{"formula": "HfNbTi2Si4", "sg": "Pmmm", "case": "-0.8% biaxial strain in the (100) plane", "xc": "DFT (PBEsol)", "V/N [A^3/atom]": 15.1}
{"formula": "zinc-blende CdTe", "sg": "#216", "measured": "volume = 34.01 Å³/atom (diffraction)", "xc": "r2SCAN meta-GGA", "V/N [A^3/atom]": 35.3}
{"formula": "Pb2TiMnO6", "sg": "#225", "xc": "SevenNet-l3i5 (machine-learned potential)", "remark": "not the ground state", "V/N [A^3/atom]": 12.3}
{"formula": "Sr3Ca3Au2Hg2", "sg": "#38", "case": "ε_biax = +2% in the (001) plane", "xc": "DFT (PBEsol)", "V/N [A^3/atom]": 30.9}
{"formula": "c-Na3PS4", "case": "+4.5% axial strain in the [111] direction", "measured": "unstrained Na3PS4 (P-421c): volume = 21.44 Å³/atom (300 K, diffraction)", "xc": "PET-MAD-S 1.6+D3(BJ) (machine-learned potential)", "V/N [A^3/atom]": 20.5}
{"formula": "SiC3O8", "sg": "C2", "xc": "DFT (PBEsol)", "V/N [A^3/atom]": 8.6}
{"formula": "AgCuNiAl", "sg": "#216", "xc": "DFT (PBE)", "V/N [A^3/atom]": 13.6}
{"formula": "Ru2Cu", "sg": "P4/mmm", "xc": "DFT (PBE)", "V/N [A^3/atom]": 15.6}